First-principles data

compound  measured  method  minimum vertical gap E<sub>g</sub>,dir at the vertex-corrected QSGW level [eV]  vertex-corrected QSGW band gap [eV]
wurtzite gallium(III) phosphide  GaP (wurtzite, P63mc): band gap 2.13 eV (nanostructure, 4 K)  QSGW with the vertex  2.37  2.37